DFT results

When Ruddlesden–Popper Li2SrNb2O7 in Cmcm, #63 (-0.75% biaxial strain in the (001) plane) is calculated with PET-OMat-S (machine-learned potential), the volume per atom is 12.1 A^3/atom. In experiments on unstrained Li2SrNb2O7 (Cmcm), the volume is 11.74 Å³/atom (diffraction). We ran PBEsol on MoCoSi (molybdenum cobalt silicide) in Amm2, #38 (+1% uniaxial strain along [001]) and found that its DOS near EF (about ±0.4 eV) is 0.683 states/eV per atom, its total energy per atom referenced to zero strain is 1.351 meV/atom and its tension-positive uniaxial stress is 3.677 GPa. When tetragonal WSi2 in I4/mmm is calculated with PBE, the volume per atom is 13.7 A^3/atom. Experiment gives it a volume of 13.48 Å³/atom (diffraction). We ran EAM (force field) on the Co-Pt-Pd compound Co7PtPd6 in P4/mmm, #123 (at 12 GPa) and found that its volume per atom is 12.4 A^3/atom. When La2ScAlO6 (lanthanum scandium aluminum oxide) in I4/m, #87 (+1.6% biaxial strain in the (001) plane, other dimensions held) is calculated with r²SCAN (remark: doubtful), the hole effective mass mh* harmonically averaged over directions is 1.168 mₑ. We ran PET-OMAD-S (machine-learned potential) on Pb2AlNbO6 (lead aluminum niobium oxide) in P4/mmm, #123 (+1% biaxial strain in the (100) plane) and found that its volume per atom is 12.3 A^3/atom. When TiSi2 (titanium silicide) in Fm-3m, #225 is calculated with AM05, the lowest q = 0 optical phonon frequency ν_opt (minus sign if imaginary) is 191.2 cm^-1. We ran PBE on the Fe-Pt-Ni compound FePt2Ni in Pmmm, #47 and found that its net spin moment is 1.06 Bohr magnetons per atom. We ran revPBE+D3(BJ) on ZnGeN2 in Pna21 (on the lattice of ZnSiN2) and found that its calculated minimum direct band gap is 2.659 eV. Measurements on unstrained ZnGeN2 (Pna21) find a band gap of 3.2 eV (powder, diffuse reflectance at room temperature). We ran PBE+D3(BJ) on Hf2ZrS5Te in P3m1 (+1.6% biaxial strain in the (0001) plane) and found that its volume per atom is 23.2 A^3/atom. We ran GW (G0W0@PBE) on AlGa2P3 (aluminum gallium phosphide) in I-4m2, #119 (+1% biaxial strain in the (001) plane) and found that its calculated bandgap is 2.07 eV. We ran MACE-MPA-0 (machine-learned potential) on Mn5NiSnGe (manganese nickel tin germanide) in Amm2, #38 and found that its heat of formation is -0.02 eV/atom.